- α-GeSe (Pnma, no. 62), 2D form, 2 layers: HSE06@PBE calculated energy gap 1.51 eV; vs observed: GeSe (Pnma): band gap = 1.26 eV (nanostructure, 4 layers, diffuse reflectance)
- TaW2N3 (P-6m2), neutral N vacancy (next to 6 W), 24-atom cell, from the pure elements: WC (remark: doubtful: it includes the strain energy of another functional's geometry) formation enthalpy 0.05 eV
- rutile SnO2 (P42/mnm), (001) surface, 4.8 Å film: revTPSS (remark: doubtful: it includes the strain energy of another functional's geometry) surface formation energy 2.18 J/m²
- ordered W0.25Mo0.75Se0.75S0.75Te0.5 (Pm, no. 6): HSE06@PBE calculated largest spacing between adjacent energy levels near the Fermi level 1.077 eV, calculated ε(lowest unoccupied) − ε(highest occupied) 1.077 eV
- ordered AgAl0.5In0.5Cl4 (P-1, no. 2): LDA (remark: doubtful: it includes the strain energy of another functional's geometry) ΔH_mix relative to AgAlCl4 (C2/m) and AgInCl4 (C2/m) 1.572 meV/atom
- w-AlN, Zn at the Al position, 12.5% Zn: PBEsol+D3 (remark: doubtful: a missing or small moment may come from starting with too little spin, or none) total spin moment per cell 0.000 Bohr magnetons, largest local magnetic moment (spin contribution) 0.000 Bohr magnetons
- ordered MoS0.25Te1.75 (P3m1, no. 156), Sn at the Mo position (site 2 of 4), 1 in 12: LDA (remark: doubtful: it includes the strain energy of another functional's geometry) substitution energy E_sub 2.53 eV
- (100) TiSnO4 surface (I-4m2, no. 119), 7.7 Å film: PBEsol mean nearest-neighbour (NN) spacing 1.916 angstrom, film thickness measured between the outermost atomic centers 6.526 angstrom, minimum atomic pair distance r_min 1.768 angstrom
- (11-20) Cd3Se2Te surface (P3m1, no. 156), 6.7 Å film: PBE surface formation energy 0.25 J/m²
- CoFe, (11-20) film, about 9 Å thick: PBE (remark: doubtful: a missing or small moment may come from starting with too little spin, or none) density of electronic states g(E) within roughly 0.2 eV on either side of the Fermi level 2.447 states/eV per atom
- (001) CaBi2 surface (Cmcm, no. 63), 6.8 Å film: PBEsol WF 3.96 eV
- alpha-SnSe (Pnma), sheet, 2 layers: LDA IP 4.60 eV; vs observed: SnSe (orthorhombic (GeS-type, Pnma)): ionisation energy = 4.92 eV ((100) face, XPS secondary cut-off)
- C2As2Te (P-3m1), Se substituting for Te, 1 in 7: LDA (remark: doubtful: it includes the strain energy of another functional's geometry) substitution energy E_sub -0.32 eV
- (010) RhSi surface (P21/c, no. 14), 4.6 Å film: RPBE density of electronic states g(E) within roughly 0.4 eV on either side of the Fermi level 0.397 states/eV per atom
- B27 TiSi: PBE (remark: doubtful: it includes the strain energy of another functional's geometry) enthalpy of formation -0.76 eV/atom; vs observed: formation enthalpy = -39.2 kcal/mol, or -0.85 eV/atom (298 K)
- ordered CdS0.6Se0.4 (Cm, no. 8), Bi at the Se position (site 2 of 2), 25% Bi: PBE (remark: doubtful) total spin moment per cell 0.329 Bohr magnetons, largest local magnetic moment (spin contribution) 0.067 Bohr magnetons